formula & space group & case & observed & method & remark & result \\
\hline
K4HgP2 & R-3m & - & - & PBE0@PBE & - & calculated band gap 2.26 eV \\
L12 Rh$_{3}$Ta & Pm-3m & Mg substituting for Ta, 1 in 8 & - & MACE-MPA-0 (machine-learned potential) & - & substitution energy 1.43 eV \\
ordered PbCdS$_{1.5}$Te$_{0.5}$ & P1 & neutral S vacancy defect (site 2 of 3), 32-atom cell, from the pure elements & - & SevenNet-0 (machine-learned potential) & - & formation energy 1.12 eV \\
Ca2Pt2GaSn3 & Cm & neutral Ga-on-Pt antisite (next to 3 Ca, 2 Ga and 4 Sn), 32-atom cell, from the pure elements & - & vdW-DF3-opt1 & doubtful: it includes the strain energy of another functional's geometry & formation energy 1.54 eV \\
Al$_{2}$BP$_{2}$As(100) slab & I-4m2 & 5.5 Å film & - & r2SCAN & - & surface energy 0.99 J/m2 \\
AuSc & - & (110)-cut slab, about 14 Å thick, with Mn for the outermost Sc & - & HSE06 & - & calculated band gap 0.00 eV \\
orthorhombic CuSrO$_{2}$ & - & Rb substituting for Sr, 25% Rb & - & r2SCAN+D3(BJ)-ATM & - & density of states within about 0.4 eV of the Fermi level 0.177 states/eV per atom \\
ordered Ga$_{3.5}$Al$_{0.5}$N$_{3}$As & P3m1 & Si substituting for Ga (site 4 of 7), 1 in 21 & - & r2SCAN & - & density of states within about 0.4 eV of the Fermi level 0.110 states/eV per atom \\
GaBaGeSb$_{3}$ & P2$_{1}$/m & - & - & PBEsol & doubtful: it relaxed to a cell whose proportions differ from the given one's by over 8% & volume 29.7 Å³/atom \\
Mo$_{5}$W$_{4}$Ta(101) slab & P4/mmm & 9.3 Å film & - & HSE06 & - & calculated band gap 0.00 eV \\
La2PoH4 & R-3m & - & - & B3PW91 & - & calculated widest gap near the Fermi level 2.667 eV; calculated gap between filled and empty levels 2.667 eV \\
HfTiSnS6 & Cm & sheet, 1 layer & - & r2SCAN+D3(BJ) & - & mean distance to the nearest neighbour 2.468 Å; height between the outermost atoms 3.031 Å; lattice constant a 3.577 Å; lattice constant b 18.70 Å \\
Sn$_{2}$Ni$_{3}$Sb(110) slab & Cmcm & 11.8 Å film & - & r2SCAN+rVV10 & - & work function 4.67 eV \\
ordered Cd$_{0.125}$Zn$_{0.875}$S & Pm & Hg substituting for Zn (site 4 of 7), 1 in 14 & - & optB88-vdW & doubtful: it includes the strain energy of another functional's geometry & substitution energy 1.71 eV \\
Pb$_{7}$CaSe$_{8}$ & Fmm2 & close pair & - & HSE06 & - & calculated widest gap near the Fermi level 0.957 eV; calculated gap between filled and empty levels 0.957 eV \\
ordered W$_{0.5}$Mo$_{0.5}$Pt & P4/mmm & neutral Mo vacancy defect, 32-atom cell & - & PBEsol & doubtful: the average over energy may be far from the value at the Fermi level itself, and can even change the other way & density of states within about 0.4 eV of the Fermi level 0.767 states/eV per atom \\
SrTiF6 & R-3m & (11-20) surface, 14.3 Å film & - & HSE06 & - & mean distance to the nearest neighbour 1.953 Å; distance between the film's outermost nuclei 13.54 Å; shortest distance between two atoms 1.818 Å \\
Zn$_{2}$IrMg(100) slab & I-4m2 & 7.5 Å film & - & LDA & - & work function 3.72 eV \\
InTa$_{4}$Se$_{4}$S$_{4}$ & F-43m & - & - & r2SCAN & - & lattice constant a 10.47 Å; density 7.417 g/cm³; mean distance to the nearest neighbour 2.461 Å; shortest distance between two atoms 2.415 Å \\
Zr3GeSi & C2/m & neutral Zr vacancy (next to 2 Ge and 2 Si), 30-atom cell, from the pure elements & - & SOGGA11 & doubtful: it includes the strain energy of another functional's geometry & formation energy 2.53 eV \\
β-iron disilicide & - & - & a = 9.879, b = 7.801, c = 7.837 Å (polycrystal, 295 K, powder X-ray diffraction, on the paper's own axes) & PBEsol & - & lattice constant a 9.783 Å; lattice constant b 7.708 Å; lattice constant c 7.745 Å \\
CrSrBaO$_{4}$(010) slab & P2$_{1}$/m & 14.4 Å film & - & r2SCAN & - & surface energy 0.59 J/m2 \\
MoWC(10-10) slab & P-3m1 & 5.3 Å film & - & HSE06 & - & work function 3.63 eV \\
Ca2RuNiGe2 & P-4m2 & - & - & r2SCAN & - & density of states within about 0.4 eV of the Fermi level 0.586 states/eV per atom \\